First-principles data

Ir8Cu2Al5Ga in Amm2
functional: PET-OMAD-S (machine-learned potential)
heat of formation: -0.60 eV per atom

Cu8In6Sn6Bi3Sb in Pm
functional: HSE
N(E) within ~0.4 eV of EF: 0.317 states/eV per atom

IrNiSi4 in R-3m, Ge replacing Si (GeSi) (4-fold site), 1 out of 16
functional: OFR2
remark: doubtful: it includes the strain energy of another functional's geometry
substitution energy E_sub: 0.58 eV

Y4Se3O2 in C2/m, Te replacing Se (TeSe) (6-fold site), 1 out of 9
functional: r²SCAN
substitution energy E_sub: 1.60 eV

MnFe2Pt in I4/mmm, (1 0 0)-oriented surface, 3.6 Å thin film
functional: HSE
remark: not the ground state
N(E) within ~0.2 eV of EF: 0.266 states/eV per atom
degree of spin polarisation around EF: -19.95 %
largest on-site spin moment: 4.330 μ_B

InAl3P2Sb2 in R3m, (11-20)-oriented surface, 6.3 Å thin film
functional: PBEsol+D3
IP: 4.99 eV

Sb3Te2 in R-3m, neutral Sb-on-Te antisite defect (SbTe), cell size N_atoms = 65
functional: LDA
N(E) within ~0.4 eV of EF: 0.530 states/eV per atom

MgPd7As2Te2 in I4/mmm, Si replacing As (SiAs), 1 out of 4
functional: r²SCAN
lattice parameter along the a axis: 3.946 Å
c lattice constant: 29.14 Å
average distance from the dopant site to its 5 nearest neighbors: 2.360 Å
relative variation of the volume per atom: -0.588 %

Pb3Sn2Se2Te3 in C2/m
functional: r²SCAN
V/N: 31.6 Å³/atom

MgScZr2 in P4mm, (1 1 0)-oriented surface, 11.1 Å thin film
functional: HSE
work function: 3.44 eV

Rh2AgSn4 in R-3m, (10-11)-oriented surface, 3.6 Å thin film
functional: PBEsol+DMFT
largest persistent d-electron local moment in the paramagnet: 0.056 μ_B
largest instantaneous d-shell magnetic moment: 1.123 μ_B
quasiparticle mass enhancement 1/Z: 1.046

Sc3PtZn3Si2 in P-62m
functional: GGA-PBEsol
remark: without LO-TO splitting
ω_max(Γ): 326 cm⁻¹

Fr2Li2ZnHgSe4 in C222
functional: r²SCAN
V/N: 28.1 Å³/atom

Fe2Pd8Au in C2/m
functional: MACE-MPA-0 (machine-learned potential)
bulk elastic modulus: 155 GPa

Co4Ni3Ag in P2/m, neutral Ni-site vacancy (VNi) (next to 2 Ag, 7 Co and 3 Ni), cell size N_atoms = 32
functional: GGA-PBEsol
N(E) within ~0.4 eV of EF: 1.158 states/eV per atom
degree of spin polarisation around EF: -69.95 %
total spin magnetic moment of the cell: 33.94 μ_B
largest on-site spin moment: 1.819 μ_B

Ga5PAs3Sb in Imm2, (010) surface, 8.1 Å film
functional: HSE
remark: doubtful: it includes the strain energy of another functional's geometry
specific surface energy: 0.63 J/m^2

Sr2P2O7 in C2/m
functional: r2SCAN+D3(BJ)-ATM
me*: 0.51 mₑ

LaRuIrB2 in I-4m2, (1 0 0)-oriented surface, 7.8 Å thin film
functional: GGA-PBEsol
work function: 4.20 eV

LaY4Al5 in P4/mmm
functional: v2-sregTM
N(E) within ~0.2 eV of EF: 0.372 states/eV per atom

Mo2Re2S7Se in Pm, neutral Mo-site vacancy (VMo) (next to 5 S and 1 Se), cell size N_atoms = 24
functional: rVV10
N(E) within ~0.4 eV of EF: 0.558 states/eV per atom

Ca2IrCuN in P4/mmm, neutral Ir vacancy, 30-atom cell, from the pure elements
functional: GGA-PBEsol
formation enthalpy: 2.32 eV

Ba2LaRh in P4/nmm, (1 0 0)-oriented surface, 6.1 Å thin film
functional: r2SCAN+rVV10
calculated VBM–CBM gap: 0.00 eV

BaZn2Al in R-3m, (11-20) surface, 4.4 Å film
functional: HSE12s
calculated VBM–CBM gap: 0.00 eV

ZrAu in P4/mmm
functional: GGA-PBEsol
N(E) within ~0.4 eV of EF: 0.923 states/eV per atom

La8FeGa2 in P-1, Ba substituting for La (next to 4 Ga and 10 La), 1 in 24
functional: GGA-PBEsol
N(E) within ~0.4 eV of EF: 0.995 states/eV per atom

SrSbAsO6 in P312, neutral As interstitial, 27-atom cell
functional: r²SCAN
total spin magnetic moment of the cell: 1 μ_B
largest on-site spin moment: 0.147 μ_B

GeTe2 in C2/c, (0 0 1)-oriented surface, 20.1 Å thin film
functional: r2SCAN+D3(BJ)-ATM+SOC
remark: doubtful: it includes the strain energy of another functional's geometry
specific surface energy: 0.47 J/m^2

TiPt3SSe7 in Cm, Sb replacing Pt (SbPt) (site 3 of 3), 1 out of 6
functional: r2SCAN+rVV10
calculated electronic gap between occupied and empty levels: 0.000 eV

Y3Co2 in P-3m1
functional: PET-OMat-S (machine-learned potential)
V/N: 22.1 Å³/atom
measured: Y3Co2 (Pnnm): volume = 22.86 Å³/atom (diffraction)

Mo2S3Se in R3m, neutral Mo vacancy (site 1 of 4), 36-atom cell
functional: HSE12s
calculated largest eigenvalue gap in the neighborhood of the Fermi level: 0.858 eV
calculated electronic gap between occupied and empty levels: 0.858 eV
measured: Mo2S3Se (alloy, P63/mmc): optical gap = 1.79 eV (1 layer, photoluminescence)

Se in P2_12_12_1, neutral Se vacancy (VSe) (site 2 of 4), cell size N_atoms = 32
functional: r2SCAN+D3(BJ)
mean outward NN displacement Δr around the defect: -0.738 Å
maximum host-atom displacement: 1.151 Å

Ge8SiC in Imm2, neutral Ge-site vacancy (VGe) (site 7 of 8), cell size N_atoms = 50
functional: r²SCAN
mean outward NN displacement Δr around the defect: -0.368 Å
maximum host-atom displacement: 0.473 Å